| crystal | symmetry | system | method | remark | atomic volume [Å³ per atom] | lab value |
|---|---|---|---|---|---|---|
| Mn6S4SeTe | Cm | +1.5% strain applied along the [001] axis | r²SCAN | not the ground state | 25 | - |
| Cr2B | I4/mcm | - | HSE06 | - | 9 | volume = 9.67 Å³/atom (diffraction) |
| Heusler MnFe2Si | - | (001) in-plane biaxial strain of +3% | MS-B86bl | - | 11 | unstrained MnFe2Si (Fm-3m): volume = 10.92 Å³/atom (diffraction) |
| α-magnesium pyrovanadate | P21/c | -3% strain applied along the [010] axis | r²SCAN | - | 12 | unstrained Mg2V2O7 (P21/c): volume = 11.74 Å³/atom (diffraction) |
| ordered Ta0.5Nb0.5I3Br | C2 | +1.5% strain applied along the [010] axis | rVV10 | - | 35 | - |
| PdCuSn6 | R-3 | - | HSE06 | - | 24 | - |
| YGaI2Cl2 | P-1 | +2% biaxial strain in the (001) plane | rVV10 | - | 36 | - |
| Ta3Mo4 | I4/mmm | - | EAM (force field) | - | 17 | - |
| SbTeO | I4/mmm | - | MACE-MPA-0 (machine-learned potential) | doubtful: it relaxed to a cell whose proportions differ from the given one's by over 8% | 24 | - |
| Pb5ZnSe6 | C2/m | - | GFN1-xTB (tight binding) | - | 26 | - |
| Ti2V2C3 | R-3m | - | HSE06 | - | 10 | - |
| CdHgZn2S4 | I-42m | +1% uniaxial strain along [001] | PBEsol | - | 22 | - |
| Ag4Fe2Sn2Se7S | Pm | - | r²SCAN | - | 26 | - |
| PdTeO3 | P21/m | (001) in-plane biaxial strain of +1% | r2SCAN+rVV10 | - | 15 | - |
| RbMgCuTe2 | I-4m2 | +2% strain applied along the [110] axis | OFR2 | - | 29 | - |
| ordered Zn0.8Hg0.2O | C2/m | - | SevenNet-0 (machine-learned potential) | - | 12 | - |
| ordered In0.5Ga0.5VO4 | P-1 | - | r²SCAN | - | 10 | - |
| tetragonal perovskite strontium stannate | - | - | HSE06 | - | 13 | SrSnO3 (Pnma): volume = 13.13 Å³/atom (diffraction) |
| Ca2Zn4AlSi3 | C222 | - | HSE06 | - | 18 | - |
| Co3CuAl4 | P3m1 | - | r2SCAN+rVV10 | - | 13 | - |
| ordered Hg0.8Zn0.2Se | R-3m | - | r²SCAN | - | 23 | - |
| CBrN | Pmmn | +1.6% biaxial strain in the (010) plane | PET-OMat-S+D3(BJ) (machine-learned potential) | - | 22 | - |
| ordered Mg0.5Hg0.25Cd0.25Se | P31m | - | PET-OMat-S+D3(BJ) (machine-learned potential) | - | 27 | - |
| H2TeAsF5 | P21 | - | LDA | doubtful: the cells may differ in a second way, such as a distortion that only some of them made, so their differences needn't come from the stated change | 14 | - |